AlB2-type TiB2 (P6/mmm): theory against experiment

### Bulk modulus
| source | value | notes |
|---|---|---|
| measured | 260 GPa | powder, high-pressure X-ray diffraction |
| measured | 252 GPa | hexagonal, from single-crystal elastic constants |
| r²SCAN+D3 | 268 GPa | calculated |
| DFT (PBEsol) | 265.6 GPa | calculated |
| PBE0 | 276 GPa | calculated |
| optB88-vdW | 251 GPa | calculated |
| AM05 | 268 GPa | calculated |
| r2SCAN meta-GGA | 261 GPa | calculated |
| DFT-LDA | 280 GPa | calculated |
| PBEsol, Reuss's bound at 300 K, on the crystal relaxed again in that | 254 GPa | calculated |
| HSE06 hybrid DFT | 274 GPa | calculated |
| DFT (PBE) | 253 GPa | calculated |
| optB86b-vdW | 257 GPa | calculated |
| r²SCANh | 269 GPa | calculated |
| MS2 | 265 GPa | calculated |
| SevenNet-0 (machine-learned potential) | 256.9 GPa | calculated |

### Debye temperature
| source | value | notes |
|---|---|---|
| measured | 807 K | calorimetric, low temperature, acoustic modes only convention, low-temperature heat capacity |
| measured | 842 K | - |
| DFT (PBEsol) | 1233 K | calculated |
| SevenNet-0 (machine-learned potential) | 899.2 K | calculated |
| PET-OMat-S (machine-learned potential) | 1183 K | calculated |
| DFT (PBE) | 1207 K | calculated |
| r2SCAN meta-GGA | 1229 K | calculated |
| HSE06 hybrid DFT | 1264 K | calculated |
| SevenNet-l3i5 (machine-learned potential) | 1018 K | calculated |
| rev-vdW-DF2 | 1209 K | calculated |
| DFT-LDA | 1246 K | calculated |
| PET-OMAD-S (machine-learned potential) | 1180 K | calculated |

### Lattice constant c
| source | value | notes |
|---|---|---|
| measured | 3.228 Å | hexagonal |
| measured | 3.229 Å | hexagonal |
| HSE06+D3 | 3.153 Å | calculated |
| DFT (PBE) | 3.224 Å | calculated |
| DFT (PBEsol) | 3.185 Å | calculated |
| revPBE+D3 | 3.157 Å | calculated |
| vdW-DF3-opt2 | 3.21 Å | calculated |
| HSE06 hybrid DFT | 3.186 Å | calculated |
| r²SCAN-L | 3.229 Å | calculated |
| LAK | 3.247 Å | calculated |
| optB86b-vdW | 3.215 Å | calculated |
| r2SCAN meta-GGA | 3.223 Å | calculated |
| PBE0 | 3.2 Å | calculated |
| RPBE | 3.247 Å | calculated |
| DFT-LDA | 3.159 Å | calculated |
| revTPSS | 3.193 Å | calculated |